Computed values

1. Al2As3Ga (space group P3m1, #156): r2SCAN theoretical energy band gap 1.59 eV
2. L10 RhV (110) surface, thickness t = 9.5 Å: HISS theoretical energy band gap 0.00 eV
3. Ni9YZr2 (space group R-3m, #166): LDA theoretical energy band gap 0.00 eV
4. YMn2PN (space group Cmcm), (100) surface, 7.1 Å film: HSE12s theoretical energy band gap 0.00 eV
5. AlGaIn2N4 (space group I-4, #82): HSE06 theoretical energy band gap 2.08 eV
6. In4Al4N2As5P (space group Cm): r2SCAN theoretical energy band gap 0.00 eV
7. TiTaZnC (space group R3m), (11-20) surface, 6.1 Å film: HISS+SOC theoretical energy band gap 0.00 eV
8. BiPTi2 (space group P63/mmc, #194): vdW-DF2 theoretical energy band gap 0.00 eV
9. YbAl3, (311) film, about 8 Å thick, with Pb for the outermost Al: HSE06 theoretical energy band gap 0.00 eV
10. C5Ta3V2, (100)-oriented film, thickness ≈ 9 Å, indexed as {211} in the underlying cubic cell, Hf substituted for the outermost Ta: HSE06 theoretical energy band gap 0.00 eV
11. O8W2Zr (space group C2/m, #12): evGW0@r²SCAN theoretical energy band gap 5.16 eV; vs measured: O8W2Zr (P213): band gap = 4.0 eV
12. Ge2Te3 (space group R-3m), sheet, 1 layer: TM theoretical energy band gap 0.00 eV
13. AlAsGaN (110) surface (space group P2221, #17), thickness t = 3.6 Å: HSE06 theoretical energy band gap 3.07 eV
14. CdSSeZn (space group Pmn21, #31): OFR2 theoretical energy band gap 1.28 eV; vs measured: Cd0.5Zn0.5S0.5Se0.5 (wurtzite, P63mc): band gap = 2.43 eV (film, 300 K, optical transmission)
15. Ba2CuPt (space group R3m, #160): HISS theoretical energy band gap 0.00 eV
16. TlCdSbCl6 (space group P312), (11-20) surface, 3.4 Å film: HSEsol theoretical energy band gap 3.13 eV
17. Nb2WTiC4 (space group R3m), (11-20) surface, 7.7 Å film: PBEsol theoretical energy band gap 0.00 eV
18. IrRuSc2, (110)-oriented film, ~9 Å thick: BEEF-vdW theoretical energy band gap 0.00 eV
19. Cr6Ta7 (space group R-3m, #166): HSEsol theoretical energy band gap 0.00 eV
20. AsCa2I (11-20) surface (space group R-3m, #166), thickness t = 6.5 Å: PBEsol theoretical energy band gap 0.82 eV
21. Ga6Te5Se (space group Cm), sheet, 2 layers: HSEsol theoretical energy band gap 1.87 eV
22. RbAuBr4 (space group P21/c), (001) surface, 17.5 Å film: sX-LDA theoretical energy band gap 1.89 eV
23. Ba2BiLi2Sb (space group Imma, #74): r2SCAN theoretical energy band gap 0.55 eV
24. perovskite GeO3Zn (space group Pnma, #62): GW (G0W0@r²SCAN) theoretical energy band gap 4.19 eV
25. CaRhZn (010) surface (space group Pnma, #62), thickness t = 6.6 Å: HSE06 theoretical energy band gap 0.00 eV
26. Ga4Ir2Sc3, (001)-oriented film, film thickness ~14 Å, plane indexed on the ordered lattice, Al replacing the outermost Ga atoms: HSE06 theoretical energy band gap 0.00 eV
27. Nb2Ru5Ta (100) surface (space group Pbam, #55), thickness t = 13.5 Å: PBEsol theoretical energy band gap 0.00 eV
28. Ni5Pt4, (100)-oriented film, thickness ≈ 8 Å, indexed as {110} in the underlying cubic cell, Fe substituted for the outermost Ni: HSEsol theoretical energy band gap 0.00 eV
29. Pt3S2Se6V (space group Pm, #6): r²SCAN+D3(BJ) theoretical energy band gap 0.00 eV
30. CoIn3Mg (space group Pm-3m, #221): HSE06 theoretical energy band gap 0.00 eV
31. GaIn4P4Sb (100) surface (space group Imm2, #44), thickness t = 8.4 Å: PBEsol theoretical energy band gap 0.59 eV
32. Ag2Sc2Se5Sr2Te (space group Cm, #8): vdW-DF-cx theoretical energy band gap 1.02 eV